DFT results

- (101̄0)-oriented Cu₅Al surface in P6̄2m, 11.5 Å thin film: HSE06 computed energy gap 0.00 eV
- Zr₃TiO₈ in Cm: HSE06 computed energy gap 5.25 eV
- NaScAs₂O₇ in C2: HSE06 computed energy gap 5.81 eV
- BaGa₂Si₂ in Cmcm: v2-sregTM computed energy gap 0.00 eV
- Li₃CeSb₂ in P3̄m1: HSE06 computed energy gap 0.26 eV
- Ba₅ZnIn₂, slab cut parallel to the (010) plane, ~7 Å thick, indexed on the ordered crystal's axes: HSE06 computed energy gap 0.00 eV
- (100)-oriented Au₂Cu₂SnSb surface in I4mm, 8.3 Å thin film: HISS computed energy gap 0.00 eV
- (010)-oriented LaCoN₃ surface in C2/m, 6.0 Å thin film: HISS computed energy gap 1.13 eV
- Pb₂SnSTe₂ in P3m1: PBEsol computed energy gap 0.22 eV
- ScPd2Sn in P63/mmc, (10-10) surface, 11.6 Å film: HSE06 computed energy gap 0.00 eV [experimental value: bulk ScPd2Sn (Fm-3m): band gap = 0 eV (a metal, no gap)]
- (110)-oriented Mg₂CdN₂ surface in I4/mmm, 6.6 Å thin film: r2SCAN+rVV10 computed energy gap 0.81 eV
- YInSe3 in P21/m, (100) surface, 13.9 Å film: HSE12 computed energy gap 2.88 eV